compound, space group, method, remark, result, measured
L12 Pd3Pb, -, MS2, -, enthalpy of formation -0.31 eV atom⁻¹, formation enthalpy -0.3068 eV/atom (high-temperature direct synthesis calorimetry)
Ba2GdNbO6, I4/m, HSE06, "of the electrons alone, at long wavelengths", n 2.06; birefringence 0.0171, -
bcc Nb, -, BLYP, -, volume per atom 18.8 Å3/atom, volume 17.98 Å³/atom (diffraction)
C15 LuRh2, Fd-3m, r2SCAN, -, cohesive energy 5.86 eV atom⁻¹, -